We ran GGA-PBEsol on Pd2AgAl (space group P4/mmm) and found that its cell volume per atom is 15 A^3/atom.

When tetragonal ordered SrS0.5Se0.5 (space group P4/mmm, tetragonal) (under biaxial strain of -1.5% in the (110) plane) is calculated with GGA-PBEsol, the ΔE vs. the undeformed cell is 5.429 meV per atom and the average in-plane normal stress (+ tensile, − compressive) is -2.089 GPa.

When Al2BPAs2 (space group P3m1) (+1% biaxial strain in the (0001) plane) is calculated with MACE-MPA-0 (machine-learned potential), the cell volume per atom is 20 A^3/atom.

When hexagonal CaCdOS (space group P6_3mc, hexagonal) is calculated with r2SCAN+D4, the calculated VBM–CBM gap is 2.2 eV.

When trigonal VMoSe3Te (space group P3m1, trigonal) (constrained to the TaMoSe3Te lattice) is calculated with HSE06+D3(BJ), the net magnetization is 0.2 μB per atom.

We ran MN12-L on Be3Cd3Se2Te4 (space group P3m1) and found that its calculated VBM–CBM gap is 0.7 eV.

When trigonal CaSn2S3 (space group P-3m1, trigonal) is calculated with LDA, the frequency of the lowest Γ-point optical mode (negative values denote imaginary frequencies) is 62.86 cm-1.

We ran vdW-DF2 on tetragonal MgY2ScN (space group P4/mmm, tetragonal) and found that its mean density of states in a window of roughly ±0.2 eV centred on EF is 0.701 states/eV per atom.

We ran r2SCAN+rVV10 on rhombohedral GeSbTe3 (space group R3m, rhombohedral) (under uniaxial strain of -1.6% in the [1-100] direction) and found that its unit-cell parameter a is 4.051 Å, its c lattice constant is 31.36 Å, its density is 6.377 g/cm3, its average distance from each atom to its closest neighbor is 2.910 Å, its minimum first-shell distance around Te is 2.778 Å and its longest Te bond length in the first coordination shell is 3.123 Å.

We ran HSE12 on orthorhombic TiGaSi (space group Cmcm, orthorhombic) and found that its calculated VBM–CBM gap is 0.0 eV.

When orthorhombic Ag2ZnPbS2Te2 (space group Fmm2, orthorhombic) is calculated with vdW-DF-cx (remark: doubtful: it includes the strain energy of another functional's geometry), the heat of formation is -0.2 eV/atom.

We ran r²SCAN on tetragonal SrAuAl3 (space group I4mm, tetragonal) and found that its heat of formation is -0.5 eV/atom.

When tetragonal NiPtAl2 (space group P4/mmm, tetragonal) (under uniaxial strain of +0.8% in the [001] direction) is calculated with r2SCAN+rVV10, the mean density of states in a window of roughly ±0.2 eV centred on EF is 0.417 states/eV per atom, the avg. Fermi velocity vF is 6.529 10⁵ m/s, the ΔE vs. the undeformed cell is 0.259 meV per atom and the uniaxial stress (+ tensile, − compressive) is 0.749 GPa.

When tetragonal ordered Cs1.5Rb0.5Se (space group P-4m2, tetragonal) is calculated with r2SCAN+D3(BJ), the cell volume per atom is 47 A^3/atom.

When cubic Ru4Zn3NiP4 (space group P-43m, cubic) is calculated with HSE, the calculated VBM–CBM gap is 0.0 eV.

Measurements on C6H4ClNO2 (P1) find a = 3.678, b = 6.937, c = 7.037 Å (single crystal, 90 K, single-crystal X-ray diffraction, on the paper's own axes). When triclinic C6H4ClNO2 (space group P1, triclinic) is calculated with r2SCAN+D3(BJ), the unit-cell parameter a is 3.646 Å, the unit cell dimension b is 6.897 Å, the c lattice constant is 6.988 Å, the density is 1.723 g/cm3, the average distance from each atom to its closest neighbor is 1.204 Å and the minimum first-shell distance around N is 1.329 Å.

When ZrNi2In (space group P63/mmc) is calculated with MACE-MPA-0 (machine-learned potential), the B0 is 136 GPa.

We ran r²SCAN on orthorhombic ScInGaAl (space group Pmmm, orthorhombic) and found that its frequency of the lowest Γ-point optical mode (negative values denote imaginary frequencies) is 108.7 cm-1.

When hexagonal NaSrAt3 (space group P6_3/mmc, hexagonal) (external pressure of 3 GPa) is calculated with r2SCAN+D3(BJ)-ATM, the cell volume per atom is 43 A^3/atom.

When tetragonal ZnAlBO4 (space group I-4, tetragonal) is calculated with HSE, the calculated VBM–CBM gap is 6.0 eV.

When TiP-type ZrAs (space group P63/mmc) (+1.8% shear strain between [11-20] and [0001]) is calculated with GGA-PBEsol, the mean density of states in a window of roughly ±0.2 eV centred on EF is 0.301 states/eV per atom, the ΔE vs. the undeformed cell is 2.436 meV per atom and the shear component of the stress tensor is 2.182 GPa.

We ran vdW-DF-C09 on rhombohedral NaLuPo2 (space group R-3m, rhombohedral) and found that its heat of formation is -1.0 eV/atom.

When LaAg3In2 (space group Cmmm) is calculated with HISS+SOC, the calculated VBM–CBM gap is 0.0 eV.

When rhombohedral MnSnF6 (space group R-3, rhombohedral) is calculated with PBEsol+DMFT (remark: not the ground state), the largest paramagnetic-state d-shell local moment at long times is 4.914 Bohr magnetons and the largest instantaneous d-shell magnetic moment is 4.923 Bohr magnetons.

In experiments on HfNCl (β, R-3m), the band gap is 3.5 eV (indirect, approximate). We ran LDA on HfNCl (space group Pmmn) and found that its calculated VBM–CBM gap is 2.0 eV.

We ran GGA-PBEsol on trigonal SnSi5 (space group P3m1, trigonal) and found that its B0 is 79 GPa.

When cubic ZnN (space group F-43m, cubic) is calculated with BEEF-vdW, the cell volume per atom is 12 A^3/atom.

When cubic MnRh2Ga (space group Fm-3m, cubic) (under uniaxial strain of +0.75% in the [001] direction) is calculated with r2SCAN+rVV10, the net magnetization is 1.1 μB per atom.

We ran PET-OMat-S (machine-learned potential) on rhombohedral ordered Ba0.8Ca0.2Te (space group R-3m, rhombohedral) and found that its elastic stiffness c44 is 23.14 GPa, its VRH Poisson's ratio is 0.260, its polycrystalline longitudinal elastic wave velocity vl is 3.268 km s⁻¹, its speed of sound (shear waves, polycrystal) is 1.861 km s⁻¹ and its elastic Debye temperature θD is 177.2 K.

We ran HSE03 on tetragonal ordered BaGa0.5Al3.5 (space group P-4m2, tetragonal) and found that its calculated VBM–CBM gap is 0.0 eV.

When monoclinic Hf2ThO3I6 (space group Cm, monoclinic) is calculated with rVV10, the B0 is 47 GPa.

We ran r²SCAN on Mg3PtAu2 (space group P4/mmm) and found that its electron-phonon resistivity at 300 K is 7 micro-ohm cm.